Simulation summary

[GFN1-xTB (tight binding)] orthorhombic CSi₃ (Cmcm, No. 63): mean atomic volume = 16.1 Å^3/atom
[r²SCAN] cubic ZrCa₆Se₈ (Fm-3m, No. 225), biaxial ε∥ = +2.4%, (111) plane: mean atomic volume = 28.1 Å^3/atom
[GGA-PBEsol] tetragonal InCuSiS₄ (I-4, No. 82), biaxial ε∥ = +1%, (001) plane: mean atomic volume = 21.3 Å^3/atom
[r²SCAN] rhombohedral HfLa₂MgO₆ (R-3, No. 148): mean atomic volume = 13.1 Å^3/atom
[MACE-MPA-0 (machine-learned potential)] tetragonal AlLa₂Mg (P4/mmm, No. 123): mean atomic volume = 29.1 Å^3/atom
[PET-OMAD-S (machine-learned potential)] orthorhombic CdMg₂Te₃ (Cmc2₁, No. 36): mean atomic volume = 33.6 Å^3/atom
[HSE03] Ti4Ta4SiGe3 (Amm2), +1.2% biaxial strain in the (100) plane: mean atomic volume = 17.2 Å^3/atom
[PET-OMat-S (machine-learned potential)] orthorhombic Ni₅Sb (Cmmm, No. 65): mean atomic volume = 12.1 Å^3/atom
[r2SCAN+SOC] Cu2GeTe3 (Imm2), -2% biaxial strain in the (010) plane: mean atomic volume = 26.2 Å^3/atom
[r2SCAN+D3(BJ)] tetragonal Ca₂LiSbO (P4/mmm, No. 123): mean atomic volume = 19.5 Å^3/atom
[rVV10] trigonal Ga₂MnS₄ (P-3m1, No. 164) (remark: not the ground state): mean atomic volume = 21.3 Å^3/atom; vs experiment: Ga2MnS4 (C2/c): volume = 20.77 Å³/atom (diffraction)
[CHGNet 0.3.0+D3(BJ) (machine-learned potential)] chalcopyrite CuGaSe2 (I-42d), +1.6% uniaxial strain along [100]: mean atomic volume = 21.6 Å^3/atom; vs experiment: unstrained CuGaSe2 (I-42d): volume = 21.76 Å³/atom (293 K, diffraction)